Simulation summary

At the B3PW91 level, 2H-MoSe₂ (P6₃/mmc, hexagonal) (pressurized to 1 GPa) shows a calculated smallest direct gap of 2.443 eV. When MoSe2 (P63/mmc) at ambient pressure is measured, the smallest direct gap is 1.54 eV (spectroscopic ellipsometry). According to MACE-MPA-0 (machine-learned potential), RbI₃ (I4/mmm, tetragonal) has an energy of formation of -0.81 eV per atom. In experiments on RbI3 (orthorhombic, Pnma), the formation enthalpy is -345 kJ/mol. According to PET-OMAD-S (machine-learned potential), K₂Be₂AsP (P6̄m2, hexagonal) has an energy of formation of -0.41 eV per atom. At the GGA-PBEsol level, HfCrFe₂ (P4/mmm, tetragonal) shows a density of states within about 0.2 eV of the Fermi level of 1.072 states/eV per atom and a mean Fermi velocity of 2.150 10⁵ m/s. At the WC level, Cd₂AsCl (R3m, rhombohedral) (remark: doubtful) shows an elastic constant C11 of 55.22 GPa, an elastic constant C12 of 66.98 GPa, an elastic constant C13 of 21.31 GPa, an elastic constant C33 of 30.85 GPa and an elastic constant C44 of 4.72 GPa. According to GGA-PBE, GeSi₃C (C2/m, monoclinic) has an energy of formation of 0.29 eV per atom. At the PET-OMAD-S (machine-learned potential) level, GeSiO₄ (P2₁2₁2, orthorhombic) (+2.4% biaxial strain in (100), no Poisson relaxation) shows an energy relative to the unstrained cell of 19.06 meV/atom and a mean in-plane stress, positive in tension of 14.32 GPa. At the RPBE level, Zr₂CSi (Pmc2₁, orthorhombic) shows a density of states within about 0.2 eV of the Fermi level of 0.255 states/eV per atom.